formula, symmetry, system, functional, remark, top optical phonon [cm-1], experiment
Al2PSb, No. 156, +1% biaxial strain in the (0001) plane, r²SCAN, without LO-TO splitting, 414, -
NiB, No. 62, -, PBEsol, without LO-TO splitting, 785, -
Ag2Pt5Pd, No. 71, +1.6% uniaxial strain along [001], HSE06, without LO-TO splitting, 216, -
VLi2NaO4, No. 121, -, PBEsol, without LO-TO splitting, 824, -
Mn8N, No. 225, -, r²SCAN, without LO-TO splitting, 439, -
Sc2CF2 MXene, P-3m1, on the lattice of In2CF2, rVV10, without LO-TO splitting, 496, -
BaSrTe2O6, R-3, -, r2SCAN+D4, without LO-TO splitting, 734, -
ScNbMoGa, P4mm, +1% biaxial strain in the (110) plane, PET-OMat-S (machine-learned potential), without LO-TO splitting, 246, -
ZnNi2CaSr, No. 44, -, r²SCAN, without LO-TO splitting, 220, -
AgBa2LiP2, No. 187, -, PET-MAD-S 1.6 (machine-learned potential), without LO-TO splitting, 355, -
SnCoAu2S4, No. 121, -, PBEsol, without LO-TO splitting, 370, -
AlGa4As3N2, No. 5, at 4 GPa, r²SCAN, without LO-TO splitting, 621, -
ScTlGeCl6, P312, -, PBEsol, without LO-TO splitting, 291, -
L12 Co3Ta, No. 221, "+2.4% biaxial strain in the (111) plane, other dimensions held", PET-MAD-S 1.6 (machine-learned potential), without LO-TO splitting, 245, -
AlB2-type TiB2, P6/mmm, "+2.4% biaxial strain in the (10-10) plane, other dimensions held", r²SCAN, without LO-TO splitting, 874, -
TaPt, P4/nmm, +3% biaxial strain in the (100) plane, HSE06, without LO-TO splitting, 187, -
InGeS3, No. 12, -3% biaxial strain in the (001) plane, r2SCAN+D3(BJ), without LO-TO splitting, 446, -
BaSrCa2P2O, I4mm, -, MACE-MPA-0 (machine-learned potential), without LO-TO splitting, 378, -
Ga3La2Ba, No. 123, -, PBEsol, without LO-TO splitting, 123, -
GaCuS2, No. 9, -, r²SCAN, without LO-TO splitting, 361, "GaCuS2 (chalcopyrite, I-42d): highest zone-centre phonon = 372 cm⁻¹ (Raman spectroscopy)"
AlHfSi, No. 153, -, PBEsol, without LO-TO splitting, 323, -
BiIn2Pt4Ti4Sb, No. 82, "+4.5% uniaxial strain along [110], other dimensions held", r²SCAN, without LO-TO splitting, 241, -
SnBaF6, No. 67, -, HSE06, without LO-TO splitting, 555, -
In2B3As4Sb, Cm, -, PBEsol, without LO-TO splitting, 608, -
BeSrSbH, No. 156, +3% uniaxial strain along [0001], PBEsol, without LO-TO splitting, 1435, -
In5As4Sb, No. 119, +2.4% uniaxial strain along [001], PBEsol, without LO-TO splitting, 217, -
ZrAgKF6, No. 149, -, r²SCAN, without LO-TO splitting, 565, -
Mg3CaSe4, No. 8, -, PBEsol, without LO-TO splitting, 299, -
Al7N2P4As, R3m, -, MACE-MPA-0 (machine-learned potential), without LO-TO splitting, 667, -
SrSF, No. 12, -, PET-MAD-S 1.6 (machine-learned potential), without LO-TO splitting, 486, -
MgTi4SnC2, P-6m2, -, PET-OMat-S (machine-learned potential), without LO-TO splitting, 623, -
SrPdAg4, P-6m2, -, PBEsol, without LO-TO splitting, 216, -